Hf2Ti3VN6 [No. 8]; GGA-PBE (remark: doubtful: it includes the strain energy of another functional's geometry); energy of formation -1.82 eV/atom
baddeleyite-type hafnium oxide, -2.25% equibiaxial strain in (001); MACE-MPA-0 (machine-learned potential); volume 11.5 Å³/atom; vs experimental value: unstrained HfO2 (P21/c): volume 11.53 Å³/atom (diffraction)
potassium magnesium fluoride (KMgF3) [No. 221], at the lattice parameters of KMnF3; HSE; computed band gap 8.24 eV
WMo3S6Se2 [No. 156], +4.5% equibiaxial strain in (0001); PET-OMat-S+D3(BJ) (machine-learned potential); energy relative to the unstrained cell 53.80 meV/atom; mean in-plane stress, positive in tension 10.12 GPa
Mo2S3Se [P3m1]; HSE06@PBE; computed band gap 1.16 eV; vs experimental value: Mo2S3Se (alloy, P63/mmc): optical gap 1.79 eV (1 layer, photoluminescence)
CsNaSnF6 [No. 156]; GGA-PBEsol; computed band gap 5.27 eV
VSnSe4, ultrathin sheet; GGA-PBE (remark: doubtful); net moment 0.13 μB/atom
SnSiO4 [No. 186], at the lattice parameters of SiGeO4; GGA-PBEsol; mean distance from the Sn site to its 4 nearest neighbours 1.803 Å
IrCu2NiAl4 [No. 25]; GGA-PBE (remark: doubtful: it includes the strain energy of another functional's geometry); energy of formation -0.49 eV/atom
LuScTa2O8 [No. 5]; PBE0; computed smallest direct gap 6.364 eV
YAl2BN4 [No. 156]; DFT-LDA (remark: doubtful: it includes the strain energy of another functional's geometry); energy of formation -1.23 eV/atom
anatase titanium dioxide; GGA-PBEsol; computed smallest direct gap 2.442 eV; vs experimental value: smallest direct gap 3.5 eV (anatase)
pyrochlore bismuth stannate [No. 227]; r2SCAN+D3(BJ)-ATM; computed band gap 3.15 eV; vs experimental value: Bi2Sn2O7 (phase not stated): optical gap 2.75 eV (Tauc plot, hydrothermal powder, UV-vis diffuse reflectance)
diamond-cubic germanium [No. 227]; r²SCAN; volume 22.9 Å³/atom; vs experimental value: volume 22.64 Å³/atom (298 K, diffraction)
cadmium metastannate (CdSnO3) [No. 155]; r2SCAN+D3(BJ); mean electron mass 0.19 m_e
KLaCr2O6 [No. 123], at 2 GPa; GGA-PBE; volume 11.3 Å³/atom
LiAgV2O6 [No. 15]; PBE+U; largest spin moment on one atom 0.000 μB
CaCu2Ge2 [I4/mmm]; GGA-PBEsol; density 6.122 g/cm³; mean distance to the nearest neighbour 2.565 Å; lattice constant a 4.098 Å; lattice constant c 10.09 Å; mean distance from the Ge site to its 5 nearest neighbours 2.430 Å; vs experimental value: a = 4.14, c = 10.23 Å
Sn2PbSi5 [No. 111]; SCAN; volume 25.5 Å³/atom
CsRbSc2Se4 [No. 12], under uniaxial strain of -1% in the [001] direction; SevenNet-0 (machine-learned potential); energy relative to the unstrained cell 0.441 meV/atom; uniaxial stress, positive in tension -0.482 GPa
2H-CuAlO2 [P63/mmc], +1.2% biaxial strain in the (0001) plane; PET-MAD-S 1.6 (machine-learned potential); energy relative to the unstrained cell 3.152 meV/atom; mean in-plane stress, positive in tension 4.139 GPa
WTaCAl [No. 160]; GGA-PBE (remark: without LO-TO splitting); top optical phonon 693 cm-1
manganese diboride (MnB2) [No. 191], +1.6% equibiaxial strain in (0001); GGA-PBEsol; strain normal to the (0001) plane -1.133 %
Sb2GaP3 [P-6m2]; MACE-MPA-0 (machine-learned potential) (remark: without LO-TO splitting); top optical phonon 208 cm-1